beta-CuCNS in R3m by PBEsol → mean atomic volume 16.6 Å^3/atom [observed: CuCNS (Pbca): volume = 16.53 Å³/atom (diffraction)]
ordered Al₀.₅Ga₀.₅N in P3m1, 3 + 3 superlattice by HSE06 → mean atomic volume 10.9 Å^3/atom
CrHfCN in Pmma, 2 + 2 superlattice by LDA (remark: doubtful) → heat of formation -0.81 eV per atom
FeRuAlP in Pmm2, 1 + 1 superlattice by r2SCAN → magnetic moment per atom 0.43 μB/atom
ordered Nb₂Se₁.₅S₁.₅ in Pm, 1 + 1 superlattice by PET-MAD-S 1.6 (machine-learned potential) → heat of formation -1.14 eV per atom
Ni₂MnFe in P4/mmm, 1 + 1 superlattice by PBEsol (remark: not the ground state) → heat of formation 0.01 eV per atom
TaTiMn₄B₂ in C2/m, 2 + 2 superlattice by MACE-MPA-0 (machine-learned potential) → mean atomic volume 11.0 Å^3/atom
Zr2Mn2Zn6CuHg in R3m, 1 + 1 superlattice by r2SCAN → magnetic moment per atom 0.27 μB/atom
BSe, sheet, two layers, parallel, Se over Se by r2SCAN+rVV10 → E_vac − E_VBM 5.76 eV
ordered AlSb₀.₅As₀.₅ in P-6m2, 1 + 1 superlattice by PET-OMAD-S (machine-learned potential) → mean atomic volume 20.5 Å^3/atom
CoVS₃ in P2₁/m by r2SCAN → heat of formation -0.82 eV per atom
Ca₂AuO₃ in C2/m by SevenNet-l3i5 (machine-learned potential) → heat of formation -1.94 eV per atom
VCoSi₂ in P4/nmm by LDA → computed band-gap energy 0.00 eV
barium disilicide in P6/mmm by RPA@r2SCAN → heat of formation -0.34 eV per atom [observed: BaSi2 (Pnma): formation enthalpy = -140 kJ/mol (powder, Knudsen effusion vapour pressures)]
BaCaAu₆Ga₂ in P4mm, 1 + 1 superlattice by HSE06 (remark: doubtful: it includes the strain energy of another functional's geometry) → heat of formation -0.50 eV per atom
silicon phosphide, 2D sheet, two layers, turned 180°, P over a hollow by HSEsol → computed minimum direct band gap 2.651 eV
ZrScCu₂Si₂ in P2₁/m, 1 + 1 superlattice by PET-OMat-S (machine-learned potential) → polycrystalline shear modulus in the Voigt-Reuss-Hill approximation 76.06 GPa, Hill-averaged Young's modulus 190.4 GPa, ω_max(Γ) of the simulation cell 364.9 cm^-1, Poisson's ratio νH in the Hill approximation 0.252, speed of sound (longitudinal, polycrystalline) 6.361 km s⁻¹, aggregate shear-wave velocity VS 3.664 km s⁻¹
Sr₆SnSiO₂ in P4/mmm, 2 + 2 superlattice by HSE06 → mean atomic volume 26.4 Å^3/atom
VPdAu in Pmmn, 2 + 2 superlattice by PBEsol → computed band-gap energy 0.00 eV
MnCr in P4/nmm, 2 + 2 superlattice by MACE-MPA-0 (machine-learned potential) → mean atomic volume 11.7 Å^3/atom
BaSrMg₂Si₂ in P4mm by r2SCAN+rVV10 (remark: doubtful: it includes the strain energy of another functional's geometry) → heat of formation -0.48 eV per atom
GaAlSeS, sheet, two layers, parallel, Se over Se by r2SCAN-L → computed band-gap energy 1.77 eV
BaAuP in I-4m2 by r2SCAN → density of states N(E) averaged over approximately EF ± 0.4 eV 0.222 states/eV per atom
rock-salt scandium nitride by r2SCAN → bulk elastic modulus 213 GPa [observed: bulk modulus = 221 GPa (powder, synchrotron XRD in a diamond anvil cell to 53.9 GPa)]